Calculated properties

Q: What does DFT (LDA) give for C₂HgN₂Te₂ (P2₁/c) (remark: doubtful: it includes the strain energy of another functional's geometry)?
A: The formation energy is 0.6 eV/atom.

Task: estimate the DFT-PBEsol result for Tl₃InP₂Sb₂ (C2).
Answer: shear modulus (Hill average) 20.89 GPa, Young's modulus (Hill average) 54.40 GPa, Poisson's ratio (Hill average) 0.302, longitudinal speed of sound in a polycrystal 3.265 km/s, transverse speed of sound in a polycrystal 1.740 km/s and elastic Debye temperature 184.1 K

Task: estimate the DFT-HSE06 result for LiTl₄Br₃I₂ (C2/m).
Answer: calculated band gap 3.3 eV

Q: What does DFT-HSE06 give for zinc telluride (ZnTe) (P6₄22) ([0001], [11̄00] shear strain component = +4.5%)?
A: The mean distance to the nearest neighbour is 2.670 Å, the shortest distance from Zn to its first shell of neighbours is 2.662 Å and the longest distance from Zn to its first shell of neighbours is 2.736 Å.

Task: estimate the MVS result for LiTaIrAl (F-43m).
Answer: hole mass (harmonic mean over directions) 0.340 m_e

Task: estimate the DFT (LDA) result for PbHg₃SeTe₃ (R3m) (remark: without LO-TO splitting).
Answer: highest zone-center phonon 160 cm-1

Task: estimate the optB88-vdW result for Li2ScRhO4 (P2/m).
Answer: hole mass (harmonic mean over directions) 1.995 m_e

Task: estimate the DFT-r2SCAN result for ScZrN₂ (P4/mmm) (-1.5% axial strain along [110] at fixed cross-section) (remark: without LO-TO splitting).
Answer: highest zone-center phonon 542 cm-1

Q: What does SG4 give for KRb2TlCl6 (R-3)?
A: The volume is 33 Å³/atom.

Q: What does rVV10 give for Ge2Bi2S2Te3 (R3m)?
A: The volume is 30 Å³/atom.

Q: What does DFT-PBEsol give for HfTaMoRu (P4mm) (remark: without LO-TO splitting)?
A: The highest zone-center phonon is 232 cm-1.

Q: What does DFT-HSE06 give for LiAgAl₂Se₄ (I4̄2m) ([110], [001] shear strain component = +5.4%)?
A: The calculated smallest direct gap is 2.581 eV.

Task: estimate the DFT-PBEsol result for AuInTeSe (P1).
Answer: hole mass (harmonic mean over directions) 0.718 m_e, shear modulus (Hill average) 10.76 GPa, Young's modulus (Hill average) 28.31 GPa, highest zone-centre vibration of the computed cell 218.2 cm⁻¹, energy of mixing from AuInTe2 and AuInSe2 in the P1 structure 8.168 meV/atom and Poisson's ratio (Hill average) 0.315

Q: What does DFT-r2SCAN give for NbSn₂ (I4/mcm)?
A: The volume is 22 Å³/atom.
When NbSn2 (Fddd) is measured, the volume is 22.19 Å³/atom (diffraction).

Task: estimate the PET-OMat-S (machine-learned potential) result for L10 AuCu (P4/mmm) (-2.4% uniaxial strain along [001]).
Answer: volume 15 Å³/atom
When unstrained AuCu (P4/mmm) is measured, the volume is 14.39 Å³/atom (diffraction).

Task: estimate the AM05 result for MnCuPtAu (Pmmm).
Answer: density of states within about 0.4 eV of the Fermi level 0.296 states/eV per atom and largest spin moment on one atom 3.874 μB